First-principles data

At the optB86b-vdW level, Ba₄BiO₆ (barium bismuth oxide) [R3̄c, No. 167] (+2.4% (101̄0) biaxial strain) shows an electronic density of states near the Fermi level (within about 0.4 eV) of 0.235 states/eV per atom.
At the SCAN+rVV10 level, Sc2S2Se [Immm] (+3% shear strain between [001] and [100]) shows a calculated energy band gap of 1.5 eV.
According to r²SCAN+rVV10, the V-Cu compound VCu₃ [Fm3̄m, No. 225] has a V/N of 12 Å3/atom.
At the r²SCAN+D3(BJ) level, Zr₂S₃Se [Fmm2, No. 42] (at p = 12 GPa) shows a lattice constant a of 5.958 Å, a b-axis length of 8.795 Å, a c lattice constant of 7.774 Å, a theoretical density of 5.830 g/cm3 and a mean nearest-neighbour distance of 2.476 Å.
At the r2SCAN level, Zr₂NbVO₈F₂ [Cm, No. 8] shows a V/N of 14 Å3/atom.
At the PBEsol level, Cd₂Mg₄S₃Se₃ [P3m1, No. 156] shows a formation energy from the elements of -1.1 eV atom⁻¹.
According to HSE06, Sn3Si2 [Imma] (remark: doubtful: it includes the strain energy of another functional's geometry) has a formation energy from the elements of 0.2 eV atom⁻¹.
According to PBEsol, magnesium orthostannate [Cmc2₁, No. 36] has a formation energy from the elements of -2.3 eV atom⁻¹.
According to HSE06, NbTiPt2S8 [C2/m] (remark: doubtful: it includes the strain energy of another functional's geometry) has a formation energy from the elements of -0.8 eV atom⁻¹.
According to PBEsol, silver indium telluride [P3m1, No. 156] has a V/N of 33 Å3/atom. Experimentally, AgInTe2 (I-42d) has a volume of 33.02 Å³/atom (diffraction).
According to HSE06, bismuth ferrite [R3m, No. 160] has a largest local magnetic moment (spin contribution) of 4.243 μB. In experiments on BiFeO3 (rhombohedrally distorted perovskite, R3c), the ordered moment is 4.11 μB (single crystal, for Fe).
According to PBE0, NaYbSe₂ (sodium ytterbium selenide) [P6₃/mmc, No. 194] (remark: 4f levels left out) has a calculated minimum direct band gap of 4.171 eV.
At the PBEsol+D3 level, SrCd₂As₂ (strontium cadmium arsenide) [P3̄m1, No. 164] (+1.6% axial strain in the [0001] direction) (remark: without LO-TO splitting) shows a top zone-centre optical mode of 177 cm⁻¹.
At the PBEsol level, Mg₂SnSiN₄ [Aem2, No. 39] shows a V/N of 12 Å3/atom.
According to r2SCAN, MgTaCo2 [Fm-3m] has a V/N of 14 Å3/atom.
According to LDA, C10H10Cl2ZnN6O2 [P-1] (remark: doubtful: it includes the strain energy of another functional's geometry) has a formation energy from the elements of -0.4 eV atom⁻¹.
According to G0W0+BSE, lithium peroxide [Cmce, No. 64] has a binding energy of the first direct exciton of 4.019 eV, a lowest bright exciton energy of 6.396 eV and a refractive index at 589 nm including excitonic effects of 1.568.
At the GFN1-xTB (tight binding) level, SnGe₅C₂ [Pmm2, No. 25] shows a calculated energy band gap of 0.0 eV.
According to PBEsol, NaBrF2 [R-3m] has a median of the optical transition energies of 7.767 eV.
According to MACE-MPA-0 (machine-learned potential), Cd₄SnSiO₈ [P2/m, No. 10] has a lowest zone-center optical phonon frequency (negative if imaginary) of -191.8 cm⁻¹.
According to HSE06, the Cr-Pd compound CrPd₈ [I4/mmm, No. 139] (antiferromagnetic order between adjacent (001) planes) has a calculated energy band gap of 0.0 eV.
At the r2SCAN level, MoTiGaC (molybdenum titanium gallium carbide) [P3̄m1, No. 164] shows a theoretical density of 7.001 g/cm3, a mean nearest-neighbour distance of 2.271 Å, a lattice constant a of 3.062 Å, a c lattice constant of 13.18 Å and a mean bond length between the Ti site and its 3 nearest neighbours of 2.107 Å.
At the OFR2 level, the Fe-Co-Ni compound Fe₃CoNi₄ [P4/mmm, No. 123] (remark: doubtful: it includes the strain energy of another functional's geometry) shows a formation energy from the elements of 0.0 eV atom⁻¹.
According to HSE06, ilmenite-type MgGeO3 [R-3] (-0.5% uniaxial strain along [0001]) has a lattice constant a of 4.940 Å, a c lattice constant of 13.67 Å, a theoretical density of 4.998 g/cm3, a mean nearest-neighbour distance of 1.890 Å, a shortest Ge nearest-neighbour distance of 1.858 Å and a first-shell Ge bond distance (max.) of 1.945 Å. Experiment gives unstrained MgGeO3 (hexagonal, R-3) a = 4.94, c = 13.76 Å (single crystal). Experiment gives unstrained MgGeO3 (ilmenite, R-3) a density of 4.97 g/cm³.